Computed values

Formula; Space group; System; Theory; Remark; Volume [Å³ per atom]; measured
Fe1 Nb1 W1; Imma; -; r2SCAN meta-GGA; -; 15; -
Co2 Pt1 Ti1; P4/mmm; (001)-plane biaxial strain: -0.75%; r2SCAN meta-GGA; doubtful; 13; -
Hf1 Nb8 Ti1; Cmmm; -; SOGGA; -; 18; -
Au1 Cl1 I2 Li4; P2/m; -; DFT (PBEsol); -; 21; -
In4 P4 Se1 Zn1; R3m; -; MACE-MPA-0 (machine-learned potential); -; 26; -
Al4 As1 N3; R-3m; -; r2SCAN meta-GGA; -; 11; -
NiAs-type BaO; P63/mmc; -1.2% uniaxial strain along [1-100]; DFT (PBEsol); -; 20; -
As1 In6 N2 P2 Sb1; P1; -; HSE06 hybrid DFT; -; 23; -
Ta4Cr; R-3m; -; r2SCAN meta-GGA; -; 17; -
orthorhombic tridymite (SiO2); C2221; -; r²SCAN-L; -; 15; volume = 15.08 Å³/atom (diffraction)
Li6AsP; P-3m1; 2 + 2 superlattice; r2SCAN meta-GGA; -; 15; -
Fe1 Ni1 Pt2; P4/mmm; -0.75% [001] uniaxial strain; EAM (force field); -; 13; -
F4 Ge1 Mg1; Amm2; -; DFT (PBEsol); -; 12; -
SrZnO2; R-3m; -; SevenNet-l3i5 (machine-learned potential); -; 19; SrZnO2 (Pnma): volume = 13.90 Å³/atom (diffraction)
Bi1 In1 O3; Pna21; (010)-plane biaxial strain: +1.5%; DFT (PBEsol); -; 14; unstrained Bi1 In1 O3 (Pna21): volume = 13.99 Å³/atom (diffraction)
LiAlO2; P41212; -; PET-MAD-S 1.6 (machine-learned potential); -; 10; volume = 10.52 Å³/atom (diffraction)
B1 Co1 Lu1 N1; P4/nmm; -; DFT (PBEsol); -; 10; -
Ca1 La1 Pt4; C2/m; -; HSE06 hybrid DFT; -; 22; -
PoAlGaSe4; I-4; -; SCAN+rVV10; -; 27; -
As1 Cu1 Mg1; P63mc; -; DFT (PBEsol); -; 19; As1 Cu1 Mg1 (P4/nmm): volume = 16.31 Å³/atom (diffraction)
As1 Ga2 Sb1; P3m1; -; r²SCAN+rVV10; -; 25; -
Cr4 Ta1 Ti1; F-43m; (110)-plane biaxial strain: +1%; MACE-MPA-0 (machine-learned potential); -; 14; -
Cu2As; P4/nmm; -; r2SCAN meta-GGA; -; 14; volume = 14.21 Å³/atom (diffraction)
Fe1 Ge3 Ir4; P4/mmm; -; PET-OMat-S (machine-learned potential); -; 15; -